1. Ca2Al3GaB4O14 (R3): r2SCAN unit-cell parameter a 4.843 angstrom, unit-cell edge length c 47.02 angstrom, theoretical density 2.598 g/cm^3, nearest-neighbor distance averaged over all atoms 1.537 angstrom
2. BaGa2B2O7 (Cmcm): HSE06 unit-cell parameter a 11.79 angstrom, b-axis length 8.701 angstrom, unit-cell edge length c 5.841 angstrom, theoretical density 4.549 g/cm^3, nearest-neighbor distance averaged over all atoms 1.636 angstrom, distance from barium to the closest atom in its first coordination shell 2.735 angstrom [observed: a = 11.743, b = 8.708, c = 5.804 Å (X-ray powder diffraction, on the paper's own axes)]
3. SeTe (C2/m), -2% biaxial strain in the (001) plane: r2SCAN+D3(BJ) unit-cell parameter a 5.842 angstrom, b-axis length 8.664 angstrom, unit-cell edge length c 4.953 angstrom, theoretical density 5.732 g/cm^3, nearest-neighbor distance averaged over all atoms 2.587 angstrom, distance from tellurium to the closest atom in its first coordination shell 2.847 angstrom
4. TlGaSTe (P3m1): r2SCAN+D3(BJ) unit-cell parameter a 4.001 angstrom, unit-cell edge length c 16.66 angstrom, theoretical density 6.236 g/cm^3, nearest-neighbor distance averaged over all atoms 2.603 angstrom, distance from thallium to the closest atom in its first coordination shell 2.602 angstrom, distance from thallium to the furthest atom in its first coordination sphere 2.841 angstrom
5. Pb2SnZnS4 (Pm), at 4 GPa: HSE06 unit-cell parameter a 6.922 angstrom, b-axis length 3.687 angstrom, unit-cell edge length c 8.203 angstrom, theoretical density 6.051 g/cm^3, nearest-neighbor distance averaged over all atoms 2.476 angstrom, distance from lead to the closest atom in its first coordination shell 2.656 angstrom
6. PdSn4 (Ccce), +3% biaxial strain in the (001) plane: r2SCAN unit-cell parameter a 6.677 angstrom, b-axis length 12.02 angstrom, unit-cell edge length c 6.176 angstrom, theoretical density 7.791 g/cm^3, nearest-neighbor distance averaged over all atoms 2.817 angstrom, distance from tin to the closest atom in its first coordination shell 2.817 angstrom [observed: PdSn4 (Ccce): a = 6.442, b = 11.445, c = 6.389 Å (diffraction, on the paper's own axes)]
7. Hg2Zn2S3Te (R3m), -0.5% biaxial strain in the (11-20) plane: r2SCAN unit-cell parameter a 4.074 angstrom, unit-cell edge length c 40.90 angstrom, theoretical density 6.369 g/cm^3, nearest-neighbor distance averaged over all atoms 2.440 angstrom, distance from zinc to the closest atom in its first coordination shell 2.311 angstrom, distance from zinc to the furthest atom in its first coordination sphere 2.451 angstrom
8. AgZnIn2 (R-3m), -2.4% biaxial strain in the (0001) plane: r2SCAN unit-cell parameter a 3.208 angstrom, unit-cell edge length c 26.96 angstrom, theoretical density 8.351 g/cm^3, nearest-neighbor distance averaged over all atoms 2.901 angstrom, distance from silver to the closest atom in its first coordination shell 2.934 angstrom, distance from silver to the furthest atom in its first coordination sphere 3.208 angstrom